Computed values

| Compound | Symmetry | Case | Theory | Remark | Volume [Å³/atom] | lab value |
|---|---|---|---|---|---|---|
| orthorhombic ZrInSb2 | Amm2 | - | PET-OMat-S (machine-learned potential) | - | 25.4 | - |
| monoclinic TiAlTa2C4 | P2/m | - | r²SCAN+D3(BJ)+SOC | - | 10.4 | - |
| orthorhombic Al4P2AsSb | Amm2 | +1.5% biaxial strain parallel to (001) | GFN1-xTB (tight binding) | - | 22.5 | - |
| TiMn2 | I4/mmm | - | r2SCAN | - | 12.1 | TiMn2 (P63/mmc): volume 13.38 Å³/atom (diffraction) |
| Ta2MoVC4 | Pmm2 | - | optPBE-vdW | - | 10.9 | - |
| monoclinic Zr4Fe2Pt2Bi3Sb | C2 | - | r2SCAN | - | 21.1 | - |
| MgPt2Al | I4/mmm | - | HSE06 | - | 14.7 | - |
| B2 barium telluride | - | at 1.5 gigapascals | r²SCANh | - | 36.6 | BaTe (Fm-3m) at ambient pressure: volume 42.62 Å³/atom (diffraction) |
| orthorhombic KAlSeTe | I212121 | uniaxial strain ε = +1.2% along [010] | PBEsol+D3(BJ) | doubtful: it relaxed to a cell whose proportions differ from the given one's by over 8% | 29.7 | - |
| trigonal KIrS2 | P3m1 | - | r2SCAN | - | 21.9 | - |
| monoclinic Mg4BrClI6 | Cm | - | r²SCAN+D3(BJ)-ATM | - | 32.6 | - |
| half-Heusler MgCuSb | - | - | PET-OMat-S (machine-learned potential) | - | 20.2 | volume 19.55 Å³/atom (diffraction) |